How well do first-principles methods describe half-Heusler TbNiSb?

Volume: calculated: MACE-MPA-0 (machine-learned potential) 21.64 Å³/atom; PBE 21.71 Å³/atom; PBEsol 20.53 Å³/atom; PET-OMat-S (machine-learned potential) 21.52 Å³/atom; r²SCAN 21.17 Å³/atom | experiment: 21.11 Å³/atom (diffraction)
Lattice constant a: calculated: PBE 6.387 Å; PBEsol 6.269 Å | experiment: 6.304 Å (MgAgAs type (half-Heusler)); 6.327 Å (diffraction)